Computed values

compound  symmetry  case  experiment  theory  remark  result
Cu<sub>2</sub>As<sub>2</sub>ClF<sub>9</sub>  P1  pair arrangement: intermediate  -  DFT (LDA)  not the ground state; doubtful: it includes the strain energy of another functional's geometry  defect pairing energy (negative when pairing is favourable) -0.298 eV
PbGe2Se3  Cmcm  -  -  optPBE-vdW  doubtful: it includes the strain energy of another functional's geometry  excess enthalpy over a mechanical mixture of P63/mmc PbSe and P63/mmc GeSe 17.61 meV/atom
WAlO4  C2/m  Hf substituting for W, 1 in 8  -  PET-MAD-S 1.6 (machine-learned potential)  -  substitution energy -3.40 eV
Ti<sub>2</sub>HfNb<sub>2</sub>C<sub>5</sub> (titanium hafnium niobium carbide)  R3m  substitutional W impurity at the Nb site (site 2 of 2), 1/8 substitution  -  DFT (r2SCAN)  -  a 3.149 Å; lattice constant c 38.48 Å; mean dopant–neighbour distance over the 6 closest atoms 2.202 Å; volume change per atom -0.504 %
Zr<sub>6</sub>GaBi intermetallic  Pm-3  substitutional Hg impurity at the Ga site, 1/4 substitution  -  DFT (r2SCAN)  -  substitution energy 0.31 eV
InAlSeS  Pnma  -  -  HSE12  -  calculated VBM–CBM gap 1.13 eV
AuCu<sub>2</sub>NiSn<sub>2</sub> intermetallic  C2/m  (100)-oriented surface, 19.5 Å thin film  -  WC  -  electron work function 4.46 eV
IrRhPd intermetallic  P-3m1  (10-10)-oriented surface, 7.0 Å thin film  -  PET-OMAD-S (machine-learned potential)  -  surface energy σ 2.37 J/m2
Ca<sub>3</sub>Cu<sub>2</sub>O<sub>4</sub>Br<sub>2</sub>  I4/mmm  -  -  mTASK  -  average DOS within approximately ±0.4 eV of the Fermi level 0.123 states/eV per atom
Rh<sub>7</sub>Pt<sub>2</sub> intermetallic  P-31m  (10-10)-oriented surface, 8.1 Å thin film  -  DFT (r2SCAN)  -  average DOS within approximately ±0.2 eV of the Fermi level 1.730 states/eV per atom
Nb6RhAu  Pm-3  Cd substituting for Au, 1 in 4  -  DFT (r2SCAN)  -  a 5.189 Å; mean dopant–neighbour distance over the 12 closest atoms 2.922 Å; volume change per atom 0.379 %
BeZnTe<sub>2</sub> (beryllium zinc telluride)  Pmn2<sub>1</sub>  substitutional Se impurity at the Te site (next to 1 Be and 3 Zn), 1/16 substitution  -  DFT (r2SCAN)  -  calculated largest E<sub>g</sub> near the Fermi energy 2.345 eV; calculated energy separation between the highest filled and lowest empty states 2.345 eV
NbW intermetallic  Cmmm  (010)-oriented surface, 6.8 Å thin film  -  LDA+SOC  -  calculated VBM–CBM gap 0.00 eV
Pd<sub>3</sub>Sb<sub>2</sub> (palladium antimonide)  Ibam  (010)-oriented surface, 21.7 Å thin film  -  DFT (r2SCAN)  -  electron work function 4.56 eV
PbCdBr<sub>2</sub>I<sub>2</sub>  C2/m  neutral interstitial Cu atom, supercell of 36 atoms  -  HSE06+D3(BJ)  -  calculated largest E<sub>g</sub> near the Fermi energy 2.856 eV; calculated energy separation between the highest filled and lowest empty states 0.000 eV
HgAl2Te2Se2  P1  -  -  PET-OMAD-S (machine-learned potential)  -  Debye temperature derived from elastic moduli 194.2 K
V<sub>2</sub>Pt intermetallic  Fmmm  (001)-oriented surface, 5.9 Å thin film  -  DFT-PBEsol  -  electron work function 4.99 eV
wolframite-type MgWO<sub>4</sub> (001) surface  P2/c  9.9 Å thin film  bulk MgWO4 (wolframite, monoclinic, P2/c): band gap = 4.06 eV  PBE0@PBE  -  calculated VBM–CBM gap 5.74 eV
1T-HfTe<sub>2</sub>  -  substitutional Pd impurity at the Hf site, 1/9 substitution  -  r2SCAN+rVV10  -  average DOS within approximately ±0.4 eV of the Fermi level 0.293 states/eV per atom
O4 Pd1 Pt1 Rb2  Amm2, no. 38  -  -  DFT-PBEsol  -  bulk modulus B 31 GPa
Rb<sub>3</sub>KCu<sub>2</sub>P<sub>2</sub> (rubidium potassium copper phosphide)  Pm  neutral Rb vacancy (site 2 of 3), supercell of 32 atoms  -  r2SCAN+rVV10  -  maximum local spin moment 0.056 Bohr magnetons
PdGeS<sub>2</sub>Se  C2/m  -  -  hybrid DFT (HSE06)  -  calculated VBM–CBM gap 2.05 eV
MgNi<sub>4</sub>Zn intermetallic  F-43m  substitutional Ag impurity at the Zn site, 1/4 substitution  -  DFT-PBEsol  -  average DOS within approximately ±0.4 eV of the Fermi level 0.942 states/eV per atom
Sr<sub>2</sub>Au<sub>4</sub>Al<sub>3</sub>Ge (strontium gold aluminum germanide)  P-4m2  neutral Al-on-Ge antisite defect, supercell of 40 atoms  -  HSE12s  -  average DOS within approximately ±0.4 eV of the Fermi level 0.360 states/eV per atom
Y<sub>3</sub>PtAuAgIn<sub>3</sub>  P3  neutral In self-interstitial, supercell of 27 atoms  -  r2SCAN+SOC  -  average DOS within approximately ±0.4 eV of the Fermi level 0.328 states/eV per atom
Ti<sub>4</sub>MoIr<sub>5</sub> intermetallic  P4/mmm  -  -  DFT-PBEsol  without LO-TO splitting  top zone-centre optical mode 307 cm-1
Sr<sub>4</sub>IrPd intermetallic  C2/c  (001)-oriented surface, 6.4 Å thin film  -  DFT (r2SCAN)  -  electron work function 2.49 eV
La3Rh2Pt7  C2/m  neutral Rh vacancy, 36-atom cell  -  DFT (r2SCAN)  -  average displacement of first-nearest-neighbor atoms away from the defect site -0.007 Å; maximum atomic displacement in the host lattice 0.145 Å
Pt<sub>5</sub>SSe<sub>8</sub>Te  P3m1  neutral S-on-Pt antisite defect (site 1 of 5), supercell of 45 atoms  -  r2SCAN+D3(BJ)  -  average displacement of first-nearest-neighbor atoms away from the defect site 0.081 Å; maximum atomic displacement in the host lattice 0.100 Å
TaNbN<sub>2</sub> (tantalum niobium nitride)  P321  substitutional F impurity at the N site (next to 2 Nb and 3 Ta), 1/18 substitution  -  DFT-PBEsol  -  average DOS within approximately ±0.4 eV of the Fermi level 0.243 states/eV per atom
ZrPt<sub>2</sub>Se<sub>5</sub>Te  Cm  2D slab, 2-layer stack  -  r2SCAN+D3(BJ)  doubtful  IP 5.22 eV
Hf4Fe2PdPtSb4  I-4  -  -  DFT (LDA)  -  mean atomic volume 19.1 A^3/atom